cubic RuSi (Pm-3m, cubic), (100) slab, outer planes as cut: Si/Ru/Si/Ru at depths of 0.0/1.5/2.9/4.4 Å by r2SCAN+rVV10//rev-vdW-DF2 (remark: not checked against measurements) → E_vac − E_F 5.51 eV
orthorhombic ZrSi2 (Cmcm, orthorhombic), (010) slab, outer planes as cut: Si/Si/Zr/Si2 at depths of 0.0/1.6/2.3/4.5 Å, axes: 3.7 × 14.8 × 3.7 Å by r2SCAN+rVV10//rev-vdW-DF2 (remark: not checked against measurements) → E_vac − E_F 5.28 eV; vs experiment: ZrSi2 (Cmcm): work function 3.95 eV
IrAl (Pm-3m), (100) surface, outer planes as cut: Ir/Al/Ir/Al at depths of 0.0/1.5/3.0/4.5 Å by rev-vdW-DF2 (remark: not checked against measurements) → E_vac − E_F 5.15 eV
cubic NiAl (Pm-3m, cubic), (401) slab, unreconstructed, vicinal to Al-terminated (100), second most stable step-edge termination (PBEsol, mid-range chemical potentials), lowest-coordinated atom 6-fold Al, excess of 0.5 Al atoms per period relative to bulk plus terraces by r2SCAN+rVV10 on rescaled PBEsol geometries (remark: not checked against measurements) → E_vac − E_F 4.20 eV; vs experiment: NiAl (CsCl structure (B2), Pm-3m): work function 4.81 eV ((110) face, photoemission low-energy cutoff)
cubic CoSi (P213, cubic), (210) slab, outer planes as cut: CoSi/Co/Si/CoSi at depths of 0.0/0.2/0.3/0.4 Å by optB88-vdW//rev-vdW-DF2 (remark: not checked against measurements) → E_vac − E_F 5.04 eV; vs experiment: CoSi (P213): work function 4.87 eV (polycrystal)
1 ML pseudomorphic Co/Rh(111) by RPBE (remark: the added element's arrangement is assumed) → E_vac − E_F 4.53 eV
NbSi2 (P6422), (10-11) surface, outer planes as cut: Si/Si/Si/NbSi at depths of 0.0/0.1/0.7/1.2 Å by RPBE//rev-vdW-DF2 (remark: not checked against measurements) → E_vac − E_F 4.86 eV; vs experiment: NbSi2 (P6222): work function 4.2 eV
tetragonal CuAl2 (I4/mcm, tetragonal), (001) slab, outer planes as cut: Al4/Cu2/Al4/Cu2 at depths of 0.0/1.2/2.4/3.7 Å, axes: 6.0 × 6.0 × 4.9 Å by optB88-vdW//rev-vdW-DF2 (remark: not checked against measurements) → E_vac − E_F 4.06 eV
TiN (Fm-3m), (223) surface, unreconstructed, vicinal to N-ended (111), lowest-energy edge termination in PBEsol at midway chemical potentials, whose least coordinated atom is N with 3 neighbours, with 0.33 fewer N atoms per period than the crystal and its terraces would have by RPBE on rescaled PBEsol geometries (remark: not checked against measurements) → E_vac − E_F 5.80 eV; vs experiment: TiN (Fm-3m): work function 3.74 eV
In-substituted Ru(0001) with 25% In in the first atomic layer by DFT (PBEsol) (remark: the added element's arrangement is assumed) → E_vac − E_F 4.70 eV
Al3Sc, (132) slab, L12 structure, unreconstructed, vicinal to (111), second lowest-energy edge termination in PBEsol at midway chemical potentials, whose least coordinated atom is Al with 6 neighbours, with 0.33 fewer Sc atoms per period than the crystal and its terraces would have by r2SCAN+rVV10 on rescaled PBEsol geometries (remark: not checked against measurements) → E_vac − E_F 4.49 eV
Ir(100) surface by DFT (PBEsol) → E_vac − E_F 5.68 eV
tetragonal VAl3 (I4/mmm, tetragonal), (103) slab, outer planes as cut: V/Al/Al/Al at depths of 0.0/0.6/1.1/1.7 Å, axes: 3.8 × 3.8 × 8.3 Å by rev-vdW-DF2 (remark: not checked against measurements) → E_vac − E_F 3.92 eV
bare RuAl(110) by r2SCAN on r2SCAN+rVV10 geometries → E_vac − E_F 4.75 eV
Ag-substituted Cu(100) with 25% Ag in the first atomic layer by RPBE (remark: the added element's arrangement is assumed) → E_vac − E_F 4.24 eV
CoSi2, (112) slab, unreconstructed fluorite lattice, miscut from (111), terraces capped by a whole Si-Co-Si triple layer, energetically preferred edge in PBEsol with chemical potentials halfway between their limits, 5-coordinate Si as the most undercoordinated atom, 1 additional Si atom per repeat compared with the bulk and terraces by LDA on rescaled PBEsol geometries (remark: not checked against measurements) → E_vac − E_F 4.95 eV
orthorhombic Rh2Si (Pnma, orthorhombic), (101) slab, outer planes as cut: Si/Rh/Rh/Si at depths of 0.0/0.4/1.2/1.5 Å, axes: 5.5 × 3.9 × 7.4 Å by r2SCAN+rVV10//rev-vdW-DF2 (remark: not checked against measurements) → E_vac − E_F 4.66 eV
Pb (Fm-3m), (9 -1 1) surface, unreconstructed, vicinal to (100) by DFT (PBEsol) (remark: not checked against measurements) → E_vac − E_F 3.84 eV
orthorhombic NiSi (Pnma, orthorhombic), (010) slab, MnP-type structure, axes b < a < c, 16.7 Å slab, relaxed in the 1×1 cell, cut between atomic planes 1.67 Å apart, with Ni and Si outermost on both sides by DFT (r2SCAN) → E_vac − E_F 4.87 eV; vs experiment: NiSi (Pnma): work function 4.7 eV
trigonal Ni2Al3 (P-3m1, trigonal), (10-10) slab, outer planes as cut: Al/AlNi/AlNi/Al at depths of 0.0/1.2/2.3/3.5 Å, axes: 4.0 × 4.0 × 4.9 Å by RPBE//rev-vdW-DF2 (remark: not checked against measurements) → E_vac − E_F 3.85 eV
orthorhombic RhSi (Pnma, orthorhombic), (001) slab, outer planes as cut: Si/Si/Rh/Rh at depths of 0.0/0.7/1.7/2.3 Å, axes: 5.6 × 3.1 × 6.4 Å by r2SCAN+rVV10//rev-vdW-DF2 (remark: not checked against measurements) → E_vac − E_F 4.83 eV
NiSi2, (112) surface, fluorite structure, unreconstructed, terrace ending in a whole Si-Ni-Si layer, vicinal to (111), third lowest-energy edge termination in PBEsol at midway chemical potentials, whose least coordinated atom is Ni with 4 neighbours, with 1 fewer Si atom per period than the crystal and its terraces would have by RPBE on rescaled PBEsol geometries (remark: not checked against measurements) → E_vac − E_F 4.35 eV
1 ML pseudomorphic Cu/Ta(110) by r2SCAN+rVV10 (remark: the added element's arrangement is assumed) → E_vac − E_F 3.74 eV
orthorhombic Ni2Si (Pnma, orthorhombic), (101) slab, outer planes as cut: Ni/Si/Si/Ni at depths of 0.0/0.3/1.1/1.3 Å, axes: 5.0 × 3.7 × 7.0 Å by r2SCAN+rVV10//rev-vdW-DF2 (remark: not checked against measurements) → E_vac − E_F 4.53 eV; vs experiment: Ni2Si (Pnma): work function 4.94 eV